## ordered Hf<sub>0.5</sub>Zr<sub>0.5</sub>O<sub>2</sub> (space group P-4m2), uniaxially strained by +1% along [110]
HSE06@PBE results
computed band gap: 6.2 eV

## lead tin titanium oxide Pb<sub>2</sub>SnTiO<sub>6</sub> (space group P4/mmm), under 6 GPa
DFT-PBE results
computed band gap: 1.7 eV

## lead zirconium titanium oxide Pb<sub>2</sub>ZrTiO<sub>6</sub> (space group P4/mmm)
GW (G0W0@PBEsol) results
computed band gap: 2.7 eV

## TiVSe<sub>2</sub>Te<sub>2</sub>, 2D form
DFT (LDA) results
computed band gap: 0.0 eV

## Pb<sub>3</sub>In<sub>2</sub>O<sub>5</sub>F<sub>2</sub> (space group I4/mmm)
DFT-PBE results
computed band gap: 1.9 eV

## scandium bismuth aluminum oxide ScBi<sub>2</sub>AlO<sub>6</sub> (space group R3), under biaxial strain of +2% in the (0001) plane
SCAN results
computed band gap: 3.2 eV

## moissanite-6H (SiC), under biaxial strain of +2% in the (0001) plane
HSE06@PBE results
computed band gap: 2.8 eV
observed: unstrained SiC (6H, P63mc): band gap 2.86 eV (300 K)

## layered perovskite Sr<sub>2</sub>MoO<sub>4</sub>, under 4 GPa
DFT (LDA) results
computed band gap: 0.0 eV
observed: Sr2MoO4 (I4/mmm) at ambient pressure: band gap 0 eV (a metal, no gap)

## ordered Sn<sub>0.5</sub>Ge<sub>0.5</sub>O<sub>2</sub> (space group Pmn2<sub>1</sub>)
HSEsol results
computed band gap: 2.4 eV

## ordered MoS<sub>0.5</sub>Se<sub>1.5</sub> (space group P-3m1)
GFN1-xTB (tight binding) results
remark: doubtful: it relaxed to a cell whose proportions differ from the given one's by over 8%
computed band gap: 0.8 eV

## strontium aluminum titanium oxide SrAl<sub>2</sub>TiO<sub>6</sub> (space group R32)
GW (G0W0@PBE) results
computed band gap: 3.4 eV

## Pd-Ni-Ag compound PdNiAg<sub>2</sub> (space group Pmmm), ferromagnetic order
DFT-PBEsol results
computed band gap: 0.0 eV

## tantalum niobium oxide TaNbO<sub>5</sub> (space group Amm2)
DFT-HSE06 results
remark: doubtful: the cells may differ in a second way, such as a distortion that only some of them made, so their differences needn't come from the stated change
computed band gap: 3.0 eV

## SiO<sub>2</sub> (space group I4<sub>1</sub>/amd)
HSE06@PBE results
computed band gap: 8.2 eV
observed: SiO2 (phase not stated): band gap 9.0 eV (300 K)

## Si3Ge3N8 (space group Cc)
HSE06+D3(BJ) results
computed band gap: 5.1 eV

## aluminum iodide AlI<sub>3</sub>, 2D form, biaxially strained in plane by +3%
DFT-PBEsol results
computed band gap: 2.5 eV